Simulation summary

- Cr2O3 (R-3c): BLYP modulus of elasticity in shear (isotropic) 101 GPa, isotropic Young's modulus 259 GPa, Poisson coefficient ν in the isotropic approximation 0.280, C$_{11}$ 307 GPa, C$_{12}$ 119 GPa, C$_{13}$ 152 GPa [lab value: shear modulus 123.2 GPa (eskolaite, single crystal, 298 K, isotropic average), Young's modulus 314 GPa (experimental value quoted through Pina et al.), Poisson's ratio 0.276 (α-Al2O3 type (trigonal), single crystal, 293 K, Hill average, ultrasonic pulse), C11 374 GPa (eskolaite, 298 K), C12 148 GPa (single crystal), C13 175 GPa (eskolaite, 298 K)]